Calculated properties

MnSiN2 in Pna21 / PBE0 / calculated band gap 4.68 eV [lab value: band gap = 3.5 eV (powder, diffuse reflectance)]